[DFT-r2SCAN] MgAg2Ga2 (space group I4/mmm): volume = 18.7 Å³ per atom
[DFT-r2SCAN] CaScZn4 (space group F-43m): volume = 17.9 Å³ per atom
[DFT-r2SCAN] Ca5Cu2Ir2O12 (space group P1): volume = 12.8 Å³ per atom
[DFT-r2SCAN] SrNiAl4 (space group Pmma): volume = 19.1 Å³ per atom
[DFT-r2SCAN] Hf2Pd9Te (space group P4/mmm): volume = 16.2 Å³ per atom
[r2SCAN+rVV10] Rb2NaHgCl5 (space group Cmc21): volume = 28.5 Å³ per atom
[DFT-r2SCAN] Ba3CaPd8 (space group R3m): volume = 20.8 Å³ per atom
[DFT-r2SCAN] Sc6GaAl2 (space group P4_2/mnm): volume = 21.2 Å³ per atom
[DFT-r2SCAN] Ba3Rh2In3 (space group Cmcm): volume = 30.4 Å³ per atom
[DFT-r2SCAN] Sr2PdSi2 (space group C2/m): volume = 25.1 Å³ per atom
[r2SCAN+U] Fe2SnCl6 (space group C2/m): volume = 24.4 Å³ per atom
[DFT-r2SCAN] TbPdGe (space group Imm2): volume = 19.5 Å³ per atom
[r2SCAN+rVV10] C5H10N10O2 (space group P-1): volume = 9.9 Å³ per atom; vs experimental value: volume 10.41 Å³/atom (100 K, diffraction)
[DFT-r2SCAN] Pd6In5Sn (space group Cmmm): volume = 17.6 Å³ per atom
[DFT-r2SCAN] Mg12AuIn3 (space group P4/mmm): volume = 21.3 Å³ per atom
[DFT-r2SCAN] Cu2FeTi3S8 (space group R-3m): volume = 17.7 Å³ per atom
[DFT-r2SCAN] ErS2 (space group P4/nmm): volume = 19.1 Å³ per atom
[DFT-r2SCAN] Ca2AgAu4Zn3 (space group P-4m2): volume = 20.3 Å³ per atom
[DFT-r2SCAN] ScMgZn2 (space group Cmcm): volume = 17.7 Å³ per atom
[r2SCAN+rVV10] RbBa2PaS5 (space group Immm): volume = 32.4 Å³ per atom
[DFT-r2SCAN] Li7US6 (space group R3): volume = 18.6 Å³ per atom
[r2SCAN+U] Ba4FeRh2O9 (space group P321): volume = 15.1 Å³ per atom
[DFT-r2SCAN] HfPdCu (space group I4mm): volume = 15.9 Å³ per atom
[r2SCAN+rVV10] Li2TlAlTe4 (space group I-4): volume = 31.6 Å³ per atom